With RPA@r2SCAN, we obtain for V₃RuN (Pm-3m) a formation energy from the elements of -0.57 eV atom⁻¹.

Calculations on ordered Sc₀.₅In₀.₅YN₂ (C2/m) with r²SCAN yield a V/N of 13.3 Å3/atom.

Calculations on ScAgSSe (R3m) with GGA-PBEsol yield a conduction-band effective mass of 0.68 m₀.

With HSEsol, we obtain for IrPt₄ (I4/m) a V/N of 14.6 Å3/atom.

Calculations on ordered InP₀.₈Sb₀.₂ (Imm2) (biaxially strained by -1.2% in the (100) plane) with GFN1-xTB (tight binding) yield an elastic strain energy of 2.418 meV atom⁻¹ and an average in-plane stress (tensile positive) of -1.158 GPa.

Calculations on ScAlSi (I4/mmm) with LDA yield a formation energy from the elements of -0.64 eV atom⁻¹.

With rMS-RPBEl, we obtain for TaMo2 (P4/mmm) a V/N of 16.2 Å3/atom.

With HSE, we obtain for CaYZn2Ga4 (Amm2) a calculated E_gap of 0.00 eV.

With MACE-MPA-0 (machine-learned potential), we obtain for AgZn₂GaTe₄ (I-42m) a bulk modulus K of 41 GPa.

Calculations on ordered Ga₀.₂₅Al₀.₇₅P₀.₂₅As₀.₇₅ (Amm2) (biaxially strained by -1.5% in the (001) plane) with r²SCAN yield a calculated min. direct gap of 1.633 eV.

Calculations on LaZr₃N₄ (Cmmm) with HSE yield a calculated E_gap of 0.00 eV.

With PBE0+SOC, we obtain for CsBaF₃ (R3c) a C33 of 31.46 GPa, a C44 of 13.65 GPa, a Poisson's ratio (Voigt–Reuss–Hill average) of 0.329, a longitudinal sound velocity v_l (polycrystalline) of 3.263 km/s, a transverse wave speed c_T in a polycrystalline solid of 1.647 km/s and a Debye temperature from elastic constants of 187.3 K.

Calculations on B2 PdCu (Pm-3m) (biaxially strained by -1% in the (111) plane) with GGA-PBEsol yield a DOS near E_F (about ±0.2 eV) of 0.965 states/eV per atom, an average Fermi velocity of 3.163 10⁵ m/s, an elastic strain energy of 2.973 meV atom⁻¹ and an average in-plane stress (tensile positive) of -3.724 GPa.

Calculations on Al5P4As (I-4m2) with LDA (remark: doubtful: it includes the strain energy of another functional's geometry) yield a formation energy from the elements of -0.58 eV atom⁻¹.

With GGA-PBEsol, we obtain for ScCu2AlO4 (P-3m1) (remark: without LO-TO splitting) an ω_max(Γ) of 759 cm-1.

Calculations on In₂AlAsSb₂ (P3m1) (biaxially strained by +1% in the (0001) plane) with r²SCAN yield a length of lattice vector a of 4.482 Å, a c of 21.66 Å, a density of 5.069 g/cm³, a mean nearest-neighbour distance of 2.677 Å, a shortest bond length from In to its first coordination sphere of 2.652 Å and a maximum first-shell In–neighbour separation r_max of 2.839 Å.

Calculations on IBrCl₂ (P-1) (under 4 GPa pressure) with HSE06+D3 yield a softest optical mode frequency at q = 0 (negative if unstable) of 57.17 cm-1.

With HSE, we obtain for Nb₂As (I4/mmm) a softest optical mode frequency at q = 0 (negative if unstable) of 86.94 cm-1.

With HSE03, we obtain for MgAgInTe₃ (Cm) (lattice fixed to that of MgAgGaTe₃) a calculated E_gap of 1.19 eV.

Calculations on ordered Na₀.₈K₀.₂H (R-3m) with r²SCAN (remark: doubtful) yield a conduction-band effective mass of 0.57 m₀.

Calculations on CaMgS₂ (P4/mmm) with GLLB-SC (remark: doubtful) yield a conduction-band effective mass of 0.39 m₀.

With HSE, we obtain for Ba₂LuAsO₆ (Fm-3m) a calculated E_gap of 4.98 eV.

Calculations on KBrCl₂ (R-3m) with HISS yield a V/N of 29.4 Å3/atom.

With HSE, we obtain for 4H-Cu (P6₃/mmc) a DOS near E_F (about ±0.2 eV) of 0.233 states/eV per atom.

With HSE, we obtain for PtNi₅ (P-6m2) (biaxially strained by +0.75% in the (0001) plane) a calculated E_gap of 0.00 eV.

Calculations on ordered Sn₀.₅Ge₀.₅Se₂ (P-42c) with r²SCAN (remark: doubtful) yield an average ε_∞ of 6.873 and an isotropically averaged refractive index n(λ → ∞) of 2.622.

Calculations on Na₂Rh (Fm-3m) with r²SCAN yield a net magnetization of 0.32 μB/atom.

Calculations on ordered Al₀.₅Ga₀.₅N (P-4m2) (periodic 3/3 multilayer) with GW (G0W0 from HSE06) yield a calculated E_gap of 4.64 eV.

With GGA-PBEsol, we obtain for B2 VRu a V/N of 13.1 Å3/atom. In the lab, it shows a volume of 13.50 Å³/atom (diffraction).

With SCAN+rVV10, we obtain for HfAuZnIn (F-43m) a V/N of 18.0 Å3/atom.

Calculations on Ti₂MoB₆ (P6/mmm) with LDA yield a formation energy from the elements of -0.91 eV atom⁻¹.

Calculations on ordered Mg₀.₅Zn₀.₅Se (P3m1) with GGA-PBEsol yield a formation energy from the elements of -0.92 eV atom⁻¹.